Calculated properties

Q: What does SevenNet-l3i5 (machine-learned potential) give for tetragonal Al₄AgNi (P4/mmm)?
A: The elastic tensor component C44 is 35.91 GPa, the Poisson's ratio (Hill) is 0.361, the longitudinal acoustic velocity (polycrystalline average) is 5.406 km s⁻¹, the polycrystalline transverse sound velocity is 2.518 km s⁻¹ and the Θ_D (elastic) is 327.1 K.

Experiment gives Sb2VO5 (C2/c) a volume of 14.76 Å³/atom (diffraction).
Task: estimate the r2SCAN result for stibivanite-2M (Sb₂VO₅) (spin-restricted).
Answer: mean atomic volume 14.7 A^3/atom

Q: What does PBEsol give for trigonal Zn₂Hg₄S₃Te₃ (P3m1)?
A: The mean atomic volume is 27.7 A^3/atom.

When unstrained Ag (Fm-3m) is measured, the density is 10.5 g/cm³ (bulk). When unstrained Ag (P63/mmc) is measured, a = 2.886, c = 10 Å (diffraction).
Task: estimate the r2SCAN result for 4H-Ag (P6₃/mmc) (under uniaxial strain of +1% in the [112̄0] direction).
Answer: length of lattice vector a 2.883 angstrom, lattice constant c 9.559 angstrom, density 10.33 g/cc, average nearest-neighbor distance ⟨d_NN⟩ 2.883 angstrom, shortest Ag–neighbor distance in the first coordination shell 2.883 angstrom and average transverse strain -0.421 %

Q: What does GFN1-xTB (tight binding) give for MgIr8 (I4/mmm)?
A: The mean atomic volume is 15.5 A^3/atom.

Task: estimate the HSE06 result for monoclinic Zn₃Hg₃Se₄Te₂ (Cm) (biaxial ε_∥ = +0.8%, (100) plane).
Answer: length of lattice vector a 15.79 angstrom, b-axis length 4.338 angstrom, lattice constant c 10.35 angstrom, density 6.670 g/cc, average nearest-neighbor distance ⟨d_NN⟩ 2.567 angstrom and shortest Te–neighbor distance in the first coordination shell 2.636 angstrom

Q: What does r²SCAN+D3(BJ) give for triclinic C₂₂H₁₈O₂ (P1̄) (pressure: 0.5 GPa)?
A: The computed E_g is 2.27 eV.

Q: What does mBEEF give for tetragonal Be₄CsAs₃ (P4/mmm) (under uniaxial strain of -1.5% in the [001] direction)?
A: The electron effective mass is 0.25 m₀.

Q: What does PBEsol give for trigonal PbGeSO₆ (P312)?
A: The lowest optical phonon frequency at Γ (imaginary shown as negative) is 82.97 cm⁻¹, the ε_∞ (isotropic average) is 4.423, the static refractive index n(0) averaged over directions is 2.103 and the linear birefringence (e-ray index minus o-ray index) is 0.036.

Task: estimate the HSE06 result for monoclinic Sr₂As₂O₂Se₃ (C2/m) (same cell size and shape as Sr₂Sb₂O₂Se₃).
Answer: average nearest-neighbor distance ⟨d_NN⟩ 2.257 angstrom and As-site bond distance averaged over the first neighbor shell 1.750 angstrom

Q: What does r²SCAN+D3(BJ) give for NbW3SSe7 (P3m1)?
A: The mean atomic volume is 20.5 A^3/atom.

Task: estimate the rev-vdW-DF2 result for trigonal Sn₃NbSe₆Te₂ (P3m1).
Answer: average DOS within approximately ±0.4 eV of the Fermi level 0.619 states/eV per atom

Q: What does PBEsol+SOC give for triclinic C₁₂H₃₆Cl₁₂O₆S₆Tc₃ (P1̄) (pressure: 3 GPa)?
A: The largest local magnetic moment (spin contribution) is 2.251 μB and the maximum absolute m_orb over all atomic sites is 0.035 μB.

Q: What does PBEsol give for orthorhombic PbNb₅ (Cmmm) ([001]–[100] shear strain: +1.2%)?
A: The average DOS within approximately ±0.2 eV of the Fermi level is 0.849 states/eV per atom, the ΔE vs. the undeformed cell is 0.681 meV/atom and the τ is 0.986 GPa.

Q: What does r²SCAN+rVV10 give for tetragonal Co₄TiZrSc₂ (P4/mmm) (biaxial ε_∥ = +2.4%, (100) plane) (remark: doubtful)?
A: The average DOS within approximately ±0.2 eV of the Fermi level is 0.395 states/eV per atom, the DOS spin polarization near E_F is 59.24 %, the largest local magnetic moment (spin contribution) is 1.320 μB, the ΔE vs. the undeformed cell is 13.06 meV/atom and the average in-plane stress (tensile positive) is 5.582 GPa.

Task: estimate the r²SCAN+D3(BJ) result for C8H26Al2N4 (P-1) (at 6 GPa).
Answer: directional harmonic mean hole mass ⟨1/m_h*⟩⁻¹ 2.830 m₀

Q: What does HSE06 give for LaCu4Sn2 (I4/mcm) (remark: without LO-TO splitting)?
A: The highest phonon wavenumber at q = 0 (without LO–TO splitting) is 219 cm⁻¹.

Task: estimate the PBEsol result for hexagonal BaCsAs (P6̄2m).
Answer: enthalpy of formation -0.56 eV per atom

Q: What does vdW-DF2 give for triclinic CaS₂O₇ (P1̄) (remark: doubtful: it includes the strain energy of another functional's geometry)?
A: The enthalpy of formation is -1.83 eV per atom.

Task: estimate the PBEsol+DMFT result for tetragonal Cr₄Ta₅ (I4/mmm).
Answer: computed E_g 0.00 eV

Task: estimate the rev-vdW-DF2 result for orthorhombic Al₅CuAg₂ (Cmmm) (biaxial ε_∥ = -2.25%, (010) plane).
Answer: average DOS within approximately ±0.2 eV of the Fermi level 0.335 states/eV per atom

Task: estimate the HSE06 result for orthorhombic MoNb₂O₈ (Cmm2).
Answer: computed lowest direct band-gap energy E_dir 2.929 eV, directional harmonic mean hole mass ⟨1/m_h*⟩⁻¹ 2.135 m₀ and median energy of optical excitations 6.653 eV

Q: What does TASK give for tetragonal AlIr₂Ta₂ (P4/mbm) (same cell size and shape as Ta₂Co₂Al)?
A: The average DOS within approximately ±0.2 eV of the Fermi level is 0.428 states/eV per atom.

Q: What does PBEsol give for orthorhombic BiSnCu₂Au₂ (Cmcm)?
A: The average DOS within approximately ±0.4 eV of the Fermi level is 0.344 states/eV per atom.

Q: What does MACE-MPA-0 (machine-learned potential) give for tetragonal In₃HgIr₄ (P4/mmm) (remark: doubtful: it relaxed to a cell whose proportions differ from the given one's by over 8%)?
A: The shear modulus (VRH average) is 46.12 GPa, the VRH Young's modulus is 127.6 GPa, the elastic tensor component C11 is 256.2 GPa, the elastic tensor component C12 is 117.3 GPa, the elastic tensor component C13 is 177.2 GPa and the elastic tensor component C33 is 193.7 GPa.

Experimentally, unstrained CdS (P63mc) has a band gap of 2.42 eV (bulk).
Q: What does PBEsol give for wurtzite CdS (P63mc) (+1.5% shear strain between [0001] and [11-20])?
A: The computed E_g is 1.07 eV.

Task: estimate the PBEsol result for cubic InRhRuHf (F4̄3m).
Answer: mean atomic volume 16.2 A^3/atom

Task: estimate the PBEsol result for monoclinic Bi₂ScSeS₃Cl (Cm) (biaxial ε_∥ = +0.75%, (001) plane) (remark: doubtful: it relaxed to a cell whose proportions differ from the given one's by over 8%).
Answer: mean atomic volume 23.1 A^3/atom

Q: What does DD-r²SCANH give for Mg4HfSiO8 (P3m1)?
A: The computed lowest direct band-gap energy E_dir is 7.712 eV and the median energy of optical excitations is 14.28 eV.

Q: What does WC give for tetragonal Ni₂Co₂GeSi (P4mm)?
A: The magnetic moment is 0.12 μB/atom.

Q: What does mTASK give for cotunnite HfO₂ (biaxial ε_∥ = +3%, (001) plane)?
A: The electron effective mass is 0.95 m₀.

Q: What does vdW-DF-C09 give for tetragonal ZnHgCdTe₃ (I4mm) (pressure: 1 GPa)?
A: The mean atomic volume is 25.8 A^3/atom.